Calculated properties

Crystal & Symmetry & System & observed & Theory & Remark & Result \\
\hline
Cs$_{4}$ZnHgCl$_{8}$ & Pm & - & - & HSE06@PBE & - & calculated electronic band gap 4.46 eV \\
VNbO$_{4}$ & Cmmm & +1% strain applied along the [010] axis & - & GGA-PBE & - & length of lattice vector a 6.627 angstrom; b-axis lattice constant 6.798 angstrom; cell parameter along the c axis 2.991 angstrom; density 5.123 g/cm^3; mean nearest-neighbour distance 2.000 angstrom; distance from vanadium to the closest atom in its first coordination shell 1.986 angstrom \\
Cu$_{3}$GeO$_{4}$ & C2/m & - & - & rev-vdW-DF2 & - & density 5.492 g/cm^3; mean nearest-neighbour distance 1.952 angstrom; length of lattice vector a 5.400 angstrom; b-axis lattice constant 5.370 angstrom; cell parameter along the c axis 13.73 angstrom; conventional unit-cell parameter β 96.17 deg \\
rutile SnO2 & P42/mnm & +3.6% shear strain between [100] and [001] & unstrained SnO2 (P42/mnm): band gap 3.5 eV (approximate) & GGA-PBE & - & calculated lowest direct bandgap 0.953 eV \\
TiLi$_{2}$Al & Fm$\bar{3}$m & - & - & GGA-PBE & - & average DOS within approximately ±0.2 eV of the Fermi level 0.596 states/eV per atom; mean Fermi speed 3.258 10⁵ m/s; modulus of rigidity (Hill average) 45.77 GPa; E$_{Hill}$ 108.9 GPa; elastic stiffness c11 89.18 GPa; elastic stiffness c12 43.30 GPa \\
Ru$_{3}$Cu$_{3}$Al$_{2}$ & R$\bar{3}$m & - & - & MACE-MPA-0 (machine-learned potential) & - & lowest Γ-point phonon frequency excluding acoustic modes (imaginary reported as negative) 51.24 cm-1 \\
FeCoNi & I4mm & - & - & GGA-PBE & - & average DOS within approximately ±0.2 eV of the Fermi level 1.087 states/eV per atom; mean Fermi speed 2.658 10⁵ m/s; spin polarization near E$_{F}$ -71.35 %; largest atomic spin magnetic moment 2.689 Bohr magnetons \\
FePb$_{2}$TaO$_{6}$ & Fm$\bar{3}$m & - & FePb2TaO6 (alloy, R3m): ordered moment 3.08 μB (for Fe, 10 K, neutron powder diffraction) & GGA-PBEsol & doubtful: the run may have ended in a false, metastable or unconverged electronic or spin state & largest atomic spin magnetic moment 1.531 Bohr magnetons \\
common salt & - & - & volume 22.43 Å³/atom (298 K, diffraction) & DFT-LDA & - & volume 20.4 Å³/atom \\
YScSi$_{2}$O$_{7}$ & C2 & under biaxial strain of -2% in the (001) plane & - & GGA-PBE & - & length of lattice vector a 6.615 angstrom; b-axis lattice constant 8.600 angstrom; cell parameter along the c axis 4.823 angstrom; density 3.727 g/cm^3; mean nearest-neighbour distance 1.733 angstrom; distance from silicon to the closest atom in its first coordination shell 1.634 angstrom \\
In$_{7}$P$_{5}$As$_{2}$ & Imm2 & Imm2 atomic arrangement with 29% mixed pairs & - & PET-OMat-S (machine-learned potential) & - & modulus of rigidity (Hill average) 29.34 GPa; E$_{Hill}$ 74.69 GPa \\
PbSi$_{5}$N$_{8}$ & R$\bar{3}$m & under biaxial strain of +1.5% in the (0001) plane & - & GGA-PBE & - & calculated electronic band gap 0.88 eV \\
Sn$_{2}$ZnSeTe$_{2}$ & P3m1 & - & - & GGA-PBE & doubtful: the cell is unstable against strain in DFT & elastic stiffness c11 2.00 GPa; elastic stiffness c12 74.70 GPa; elastic stiffness c13 7.19 GPa; elastic stiffness c33 14.03 GPa; elastic stiffness c44 -71.18 GPa \\
rutile-type calcium dibromide & - & -1% strain applied along the [110] axis & - & HSE06@PBE & - & calculated lowest direct bandgap 5.843 eV \\
CdBi2S4 & - & sheet & - & HSEsol & - & E$_{vac}$ − E$_{VBM}$ 6.70 eV \\
InGaPSb & Pmm2 & - & - & PET-OMAD-S (machine-learned potential) & - & formation energy -0.13 eV atom⁻¹ \\